When La<sub>2</sub>YLuO<sub>6</sub> in P3m1, no. 156 is calculated with MACE-MPA-0 (machine-learned potential) (remark: without LO-TO splitting), the highest zone-center phonon frequency is 569 cm⁻¹.
Experiment gives Sr2InTaO6 (P21/c) a band gap of 3.84 eV (powder, diffuse reflectance). When Sr2InTaO6 in Fm-3m is calculated with r2SCAN, the calculated smallest direct gap is 4.847 eV.
When RbCr<sub>11</sub>O<sub>17</sub> in R3m, no. 160 is calculated with PBE+U, the lattice constant a is 5.982 Å and the lattice constant c is 36.61 Å.
When ScAlN2 in R-3m is calculated with PBEsol, the shear modulus (Hill average) is 160.2 GPa, the Young's modulus (Hill average) is 390.9 GPa, the elastic constant C11 is 474.7 GPa, the elastic constant C12 is 127.6 GPa and the elastic constant C13 is 95.15 GPa.
We ran EAM (force field) on AlCu in R-3m, no. 166 (+1.6% (10-10) biaxial strain) and found that its energy relative to the unstrained cell is 4.164 meV/atom and its mean in-plane stress, positive in tension is 3.102 GPa.
When Zr<sub>3</sub>VC<sub>2</sub>N<sub>2</sub> in R3m, no. 160 is calculated with PET-OMAD-S (machine-learned potential) (remark: without LO-TO splitting), the highest zone-center phonon frequency is 648 cm⁻¹.
When Ca<sub>3</sub>ScFeO<sub>6</sub> in R-3c, no. 167 is calculated with PBE+U, the lattice constant a is 9.364 Å and the lattice constant c is 10.86 Å.
When BaSr<sub>2</sub>Cl<sub>6</sub> in P-6, no. 174 (-3% (0001) biaxial strain) is calculated with SCAN, the calculated band gap is 5.39 eV.
In experiments on unstrained Sb (R-3m), the highest zone-centre phonon is 155.8 cm⁻¹ (single crystal, 7 K, femtosecond pump-probe reflectivity). When rhombohedral Sb in R-3m (-1% biaxial strain in the (0001) plane) is calculated with PBE (remark: without LO-TO splitting), the highest zone-center phonon frequency is 154 cm⁻¹.
We ran PET-MAD-S 1.6 (machine-learned potential) on Au<sub>3</sub>Ag<sub>3</sub>In<sub>2</sub> in Pmm2, no. 25 and found that its bulk modulus is 79 GPa.
When Zn2Cd4SeTe5 in Pmm2 is calculated with Stillinger-Weber (force field), the volume is 31.0 Å³ per atom.
We ran PBEsol on NiSi<sub>2</sub> in Fm-3m, no. 225 and found that its density of states at the Fermi level is 0.296 states/eV per atom and its mean Fermi velocity is 6.648 10⁵ m/s.